Q: What does GGA-PBE give for the scandium vanadium aluminum arsenide ScVAlAs [#6] ([100]–[010] shear strain: +1.12%)?
A: The DOS within ~0.2 eV of E_F is 0.479 states/eV per atom.

Q: What does WC give for Mo [#194] (at a pressure of 6 GPa)?
A: The DOS within ~0.2 eV of E_F is 1.249 states/eV per atom and the ⟨v_F⟩ is 5.319 10⁵ m/s.

Q: What does LAK give for Ti3Ag intermetallic [#223] (remark: doubtful: the average over energy may be far from the value at the Fermi level itself, and can even change the other way)?
A: The DOS within ~0.2 eV of E_F is 1.176 states/eV per atom.

Task: estimate the vdW-DF-cx result for Ge5C3 [#156].
Answer: DOS within ~0.2 eV of E_F 0.194 states/eV per atom

Task: estimate the r²SCAN result for the copper gallium silicide CuGaSi [#129] ((001) in-plane biaxial strain of -3%).
Answer: DOS within ~0.2 eV of E_F 0.247 states/eV per atom

Q: What does GGA-PBE give for Heusler LuCu2In ([110]–[001] shear strain: +1.5%)?
A: The DOS within ~0.2 eV of E_F is 0.321 states/eV per atom and the ⟨v_F⟩ is 7.253 10⁵ m/s.

Q: What does LDA give for Ti [P6/mmm]?
A: The DOS within ~0.2 eV of E_F is 0.951 states/eV per atom, the ⟨v_F⟩ is 2.458 10⁵ m/s, the direction-averaged Drude plasma frequency is 3.077 eV, the bare in-plane plasma frequency ω_p,ab is 3.055 eV, the ħω_p,c is 3.121 eV and the orientation-averaged ρλ product is 14.89 10⁻¹⁶ Ω m².
Experimentally, Ti (P63/mmc) has a plasma energy of 2.52 eV (Drude fit by eye to infrared optical constants).

Task: estimate the RPBE result for the hafnium tantalum nitride Hf2Ta3N5 [#166].
Answer: DOS within ~0.2 eV of E_F 0.394 states/eV per atom

Task: estimate the GGA-PBE result for ZrTiSiGe [#25].
Answer: DOS within ~0.2 eV of E_F 0.499 states/eV per atom

Q: What does GGA-PBE give for GaSbP2 [#115]?
A: The DOS within ~0.2 eV of E_F is 0.451 states/eV per atom.

Task: estimate the GGA-PBE result for RhPd intermetallic [#123] (-3.6% strain applied along the [110] axis).
Answer: DOS within ~0.2 eV of E_F 1.965 states/eV per atom, ⟨v_F⟩ 3.257 10⁵ m/s, E_strain 11.06 meV per atom and uniaxial stress (+ tensile, − compressive) -6.044 GPa

Q: What does GGA-PBEsol give for SiAl2 [#180]?
A: The DOS within ~0.2 eV of E_F is 0.412 states/eV per atom.

Q: What does PW91 give for Sr2Ag2CTe [#187] (remark: doubtful)?
A: The DOS within ~0.2 eV of E_F is 0.039 states/eV per atom.

Task: estimate the GGA-PBE result for W2CuAl5 intermetallic [#123] (+1.6% strain applied along the [100] axis).
Answer: DOS within ~0.2 eV of E_F 0.124 states/eV per atom, E_strain 2.019 meV per atom and uniaxial stress (+ tensile, − compressive) 2.734 GPa

Q: What does GGA-PBEsol give for Cu4In3Sn [Pmm2] (+1% uniaxial strain along [100])?
A: The DOS within ~0.2 eV of E_F is 0.313 states/eV per atom, the E_strain is 0.295 meV per atom and the uniaxial stress (+ tensile, − compressive) is 0.516 GPa.

Q: What does GGA-PBE give for LuIn3 [Pm-3m]?
A: The DOS within ~0.2 eV of E_F is 0.407 states/eV per atom, the polycrystalline shear modulus in the Voigt-Reuss-Hill approximation is 22.24 GPa, the VRH-averaged elastic modulus E is 58.54 GPa, the elastic constant C11 is 80.46 GPa, the elastic constant C12 is 39.46 GPa and the elastic constant C44 is 23.47 GPa.

Task: estimate the LDA result for the titanium tantalum carbide TiTaC2 [#59] (+2.4% strain along the [100] axis, no transverse cell relaxation).
Answer: DOS within ~0.2 eV of E_F 0.310 states/eV per atom

Q: What does rSCAN give for ordered Sb0.5As1.5Ga [#156]?
A: The DOS within ~0.2 eV of E_F is 0.263 states/eV per atom.

Task: estimate the GGA-PBE result for CsCl-type MnRh.
Answer: DOS within ~0.2 eV of E_F 0.797 states/eV per atom, ⟨v_F⟩ 3.888 10⁵ m/s, spin polarization ratio near the Fermi energy 80.58 %, polycrystalline shear modulus in the Voigt-Reuss-Hill approximation 86.50 GPa, VRH-averaged elastic modulus E 224.6 GPa and elastic constant C11 267.9 GPa

Task: estimate the GGA-PBE result for Pb2Si3C2Ge3 [#44] (using the Sn2Si3C2Ge3 cell parameters).
Answer: DOS within ~0.2 eV of E_F 0.328 states/eV per atom

Q: What does r²SCAN give for RhNiAl2 intermetallic [#123]?
A: The DOS within ~0.2 eV of E_F is 0.418 states/eV per atom and the ⟨v_F⟩ is 4.844 10⁵ m/s.

Q: What does SCAN give for MgNiAsCl [P-6m2]?
A: The DOS within ~0.2 eV of E_F is 0.801 states/eV per atom, the ⟨v_F⟩ is 2.146 10⁵ m/s and the spin polarization ratio near the Fermi energy is -50.60 %.

Q: What does PBEsol+SOC give for the copper zirconium phosphide Cu2ZrP2 [#164] (-1.2% strain applied along the [0001] axis)?
A: The DOS within ~0.2 eV of E_F is 0.139 states/eV per atom.

Q: What does rev-vdW-DF2 give for the calcium hafnium arsenide CaHfAs2 [#166] ((0001) in-plane biaxial strain of -1%)?
A: The DOS within ~0.2 eV of E_F is 0.144 states/eV per atom, the E_strain is 1.941 meV per atom and the average of the two in-plane principal stresses (tension taken as positive) is -1.409 GPa.